Computed values

Task: estimate the LDA result for Ca3Al3Si2TaO14 (P321) (remark: doubtful: it includes the strain energy of another functional's geometry).
Answer: formation enthalpy -3.42 eV atom⁻¹

Task: estimate the r²SCAN result for Sn3Si6C (Cm).
Answer: highest phonon frequency at q = 0 for the cell used in the calculation 565.0 cm-1

Task: estimate the PBEsol result for YSc3Pd4 (P4/mmm).
Answer: B_0 116 GPa

Task: estimate the r2SCAN+rVV10 result for TiSc₂N₃ (Immm).
Answer: formation enthalpy -2.20 eV atom⁻¹

Q: What does r2SCAN+SOC give for Ba2P (I41/amd)?
A: The average DOS within approximately ±0.2 eV of the Fermi level is 0.675 states/eV per atom.

Q: What does HISS give for AlRh₂Ta (P4/mmm)?
A: The volume is 14.1 Å^3/atom.

Task: estimate the GFN1-xTB (tight binding) result for h-boron nitride (+1.5% uniaxial strain along [1-100]) (remark: without LO-TO splitting).
Answer: top zone-centre optical mode 1234 cm-1
In experiments on unstrained BN (hexagonal, AA' stacking, P63/mmc), the highest zone-centre phonon is 1367 cm⁻¹ (infrared spectroscopy).

Task: estimate the HSE12s result for TaVGa (Imma) (+1% biaxial strain in the (100) plane).
Answer: average DOS within approximately ±0.2 eV of the Fermi level 0.513 states/eV per atom, strain-induced change in total energy 3.705 meV per atom and average in-plane stress (σ_xx + σ_yy)/2 (tensile > 0) 3.876 GPa

Q: What does revTPSS give for Pd₂V₃ (I4/mmm)?
A: The formation enthalpy is -0.21 eV atom⁻¹.

Q: What does PET-OMat-S (machine-learned potential) give for Al₅CuW₄ (P4/mmm)?
A: The B_0 is 152 GPa.

Q: What does PBEsol give for SrBe2PAs (I4mm)?
A: The formation enthalpy is -0.68 eV atom⁻¹.

Q: What does r²SCAN give for bcc tantalum (-1% biaxial strain in the (111) plane)?
A: The lattice constant a is 3.297 Å, the volumetric mass density is 16.77 g/cm³, the mean distance to the closest neighbouring atom is 2.842 Å, the minimum first-shell coordination distance d_min of Ta is 2.842 Å, the maximum distance from Ta to its first-shell neighbors is 2.894 Å and the strain perpendicular to the (111) plane is 1.060 %.
In the lab, unstrained Ta (Im-3m) shows a density of 16600 kg/m³ (at STP). In the lab, unstrained Ta (bcc, Im-3m) shows a = 3.3 Å (298 K).